Calculated properties

anti-NiAs-type NbN by GGA-PBEsol => elastic Debye temperature 749.8 K; vs observed: NbN (phase not stated): Debye temperature 309 K
cubic LaAlO3 by PBE+D3(BJ) => volume 10.9 Å³/atom; vs observed: volume 11.08 Å³/atom (diffraction)
Ba2TiPbO6 in Amm2, #38, +1.2% biaxial strain parallel to (100) by GGA-PBE => hole mass (harmonic mean over directions) 1.269 m_e
TaZr2CN2 in P3m1, #156, at p = 6 GPa by TPSS => density of states at the Fermi level 0.281 states/eV per atom
BaCdBiF in P4/nmm, +1% uniaxial strain along [001] by r2SCAN meta-GGA => calculated band gap 0.53 eV
2H-AgCoO2 in P63/mmc by GGA-PBEsol => lowest optical phonon at the zone centre (negative if imaginary) 43.83 cm⁻¹
CoNi2Si6 in I4/mmm, #139 by SCAN (remark: doubtful: it includes the strain energy of another functional's geometry) => formation energy -0.41 eV/atom
Ag3Cu2NiSn2 in Pmm2, #25 by GGA-PBEsol => density of states within about 0.2 eV of the Fermi level 0.344 states/eV per atom
cubic GeTe in Fm-3m, #225 by DFT-LDA => calculated band gap 0.43 eV; vs observed: GeTe (amorphous): optical gap 0.5 eV (300 K, photon energy where absorption coefficient is 100 cm-1, optical absorption)
CdZnO2 in R3m, #160, [0001] axis strained uniaxially by +3% by GGA-PBE (remark: without LO-TO splitting) => highest zone-center phonon frequency 502 cm-1
NaCuTiN2 in P-4m2, #115 by GW (G₀W₀@LDA) => calculated smallest direct gap 2.170 eV
WMoS2Se2, atomically thin sheet, +0.8% in-plane biaxial strain by HSE06 hybrid DFT => electron affinity 3.73 eV
W3NbS4Te4 in Pm, +2.4% biaxial strain in the (010) plane, other dimensions held by r2SCAN+rVV10 => calculated band gap 0.00 eV
Pb2ZrTiO6 in P4/mmm, #123, at p = 5 GPa by GGA-PBEsol => change in volume -2.599 %
YAl7N8 in P4/mmm by GGA-PBEsol => lattice constant a 3.013 Å, lattice constant c 16.40 Å, density 4.347 g/cm³, mean distance to the nearest neighbour 1.975 Å
In2TeSe, atomically thin sheet, in-plane uniaxial ε = -1%, ⊥ shortest lattice translation by r2SCAN meta-GGA => energy relative to the unstrained cell 0.575 meV/atom, uniaxial stress, positive in tension -0.490 N/m
ZrSi5N8 in I-4, #82, -0.75% biaxial strain parallel to (001) by HSE06@PBE => calculated smallest direct gap 4.884 eV
CdP2SnS6 in R-3, #148, ordered R-3 structure with 100% unlike-atom pairs by rev-vdW-DF2 => density 3.479 g/cm³, mean distance to the nearest neighbour 2.204 Å, lattice constant a 6.431 Å, lattice constant c 38.82 Å
FePtCo6 in Cmcm by PET-OMat-S (machine-learned potential) => lowest optical phonon at the zone centre (negative if imaginary) 98.33 cm⁻¹
BaSrHfZrO6 in P2/m, #10, at p = 2 GPa by r2SCAN meta-GGA => hole mass (harmonic mean over directions) 1.269 m_e
CdZnS2 in R3m by GGA-PBE => volume 23.1 Å³/atom
SnGeO4 in Cmmm, #65, +1% biaxial strain parallel to (001) by GGA-PBEsol (remark: doubtful) => mean electronic relative permittivity 4.710
ZrTiO4 in I-4m2, #119 by r2SCAN meta-GGA => lowest optical phonon at the zone centre (negative if imaginary) -153.2 cm⁻¹, mean electronic relative permittivity 5.081, long-wavelength refractive index (mean over directions) 2.254, birefringence (extraordinary less ordinary index) -0.129; vs observed: ZrTiO4 (Pbcn): refractive index 2.2 (film, at 500 nm)
SrBaOsO4 in I4mm by GGA-PBE (remark: doubtful: it includes the strain energy of another functional's geometry) => formation energy -1.98 eV/atom
Ta3VN4O4 in Cm, #8 by GGA-PBEsol => mean electron effective mass 1.16 m_e
GeSi2 in I-4m2, #119, [001] axis strained uniaxially by -1% by GFN1-xTB (tight binding) => mean electron effective mass 0.38 m_e
MgTe in P63mc, #186 by WC => hole mass (harmonic mean over directions) 0.451 m_e
Ba6CN2Te in P-6m2, #187 by MACE-MPA-0 (machine-learned potential) => formation energy -0.19 eV/atom
PtS2, atomically thin sheet by GFN1-xTB (tight binding) => lowest optical phonon at the zone centre (negative if imaginary) 252.6 cm⁻¹
PdSeO3, sheet, +1.5% biaxial strain in its plane by CHGNet 0.3.0 (machine-learned potential) => energy relative to the unstrained cell 0.436 meV/atom, mean in-plane stress, positive in tension 0.161 N/m
NaLiMg2F6 in Amm2, #38, at p = 5 GPa by DFT-LDA => volume 9.4 Å³/atom
beta-NaS in P63/mmc, +3% biaxial strain in the (11-20) plane, other dimensions held by SCAN (remark: doubtful) => hole mass (harmonic mean over directions) 1.075 m_e